[r2SCAN meta-GGA] Sn2Pb2MgS5 (R3m): a = 4.061 angstrom, unit-cell edge length c = 50.48 angstrom, density = 5.780 g/cm^3, average nearest-neighbor distance ⟨d_NN⟩ = 2.848 angstrom
[HSE06 hybrid DFT] Ba2WO5 (Pnma): a = 7.444 angstrom, b-axis lattice constant = 5.728 angstrom, unit-cell edge length c = 11.51 angstrom, density = 7.286 g/cm^3, average nearest-neighbor distance ⟨d_NN⟩ = 2.087 angstrom, shortest Ba nearest-neighbour distance = 2.604 angstrom [experimental value: a = 7.383, b = 5.714, c = 11.47 Å (single crystal, single-crystal X-ray diffraction, on the paper's own axes)]
[SOGGA] vanadium(IV) oxide (VO2) (Fmm2): total magnetic moment per atom = 0.2 μB/atom
[DFT (PBEsol)] AlScSi2 (P-3m1), keeping the YAlSi2 lattice: average nearest-neighbor distance ⟨d_NN⟩ = 2.569 angstrom, ⟨d_NN⟩ (Sc site, 9-fold coordination) = 2.954 angstrom